Computed values

crystal & space group & system & observed & functional & remark & result \\
\hline
barium iridium oxide Ba$_{2}$IrO$_{4}$ & I4/mmm & - & ordered moment = 0.34 μB (for Ir, muon spin rotation) & r2SCAN meta-GGA & the magnetic order is undecided & maximum local magnetic moment 0.40 μB; saturation magnetization 0.09 T; Fermi-level spin polarization magnitude 33 %; energy by which FM order is favored over the best competing order 0.0 meV per magnetic atom \\
PtTeCl & P2$_{1}$/c & without spin polarization & - & r²SCAN+D4 & - & calculated energy band gap 1.10 eV \\